First-principles data

We ran r2SCAN on MnFe intermetallic in Pm-3m and found that its volume per atom is 12 A^3/atom.

We ran PBE on PtAgCu2 intermetallic in R-3m ([0001] axis strained uniaxially by -0.8%) and found that its calculated band gap Eg is 0.0 eV.

We ran MACE-MPA-0 (machine-learned potential) on zinc-blende GaP ((001) plane strained biaxially by +0.8%) (remark: without LO-TO splitting) and found that its highest optical phonon frequency at Γ is 328 cm^-1. Measurements on unstrained GaP (zinc blende, F-43m) find a highest zone-centre phonon of 367 cm⁻¹ (Raman spectroscopy).

We ran PBEsol on TiTa4VC4 (titanium tantalum vanadium carbide) in C2/m ((001) plane strained biaxially by -1%) and found that its unit-cell parameter a is 14.45 Å, its unit cell dimension b is 3.053 Å, its lattice parameter c is 5.370 Å, its crystal density is 12.29 g cm⁻³, its average nearest-neighbor distance is 2.130 Å and its distance from titanium to the closest atom in its first coordination shell is 2.153 Å.

When cubic spinel AlO4V2 (+4.5% shear deformation between [110] and [001]) is calculated with LDA, the average DOS within approximately ±0.4 eV of the Fermi level is 0.602 states/eV per atom, the energy relative to the unstrained structure is 4.582 meV atom⁻¹ and the shear stress is 3.465 GPa.

When LiS2Sb in Pmmm (under 8 GPa) is calculated with LDA, the volume per atom is 19 A^3/atom.

When HfZrSnS6 (hafnium zirconium tin sulfide) in P3m1 (under 2 GPa) is calculated with PBE, the average DOS within approximately ±0.2 eV of the Fermi level is 0.397 states/eV per atom.

We ran PBEsol on ordered InAs0.5Sb0.5 in P3m1 (remark: without LO-TO splitting) and found that its highest optical phonon frequency at Γ is 202 cm^-1.

We ran PBE on Ge2Sb2Te5 in Cm and found that its mean distance between the antimony site and the 6 closest atoms is 3.096 Å.

When wurtzite BP ((0001) plane strained biaxially by +1%) is calculated with LDA, the calculated Eg^dir is 2.710 eV. In experiments on BP (F-43m), the smallest direct gap is 4.25 eV (film, photo- and electroreflectance).

We ran PBEsol on AgCu4NiSn2 in Amm2 and found that its unit-cell parameter a is 4.353 Å, its unit cell dimension b is 5.516 Å, its lattice parameter c is 9.549 Å, its crystal density is 9.532 g cm⁻³, its average nearest-neighbor distance is 2.631 Å and its distance from nickel to the closest atom in its first coordination shell is 2.649 Å.

We ran PBE on CCaO3 in Pnma ((010) plane strained biaxially by +1%) and found that its calculated Eg^dir is 4.678 eV.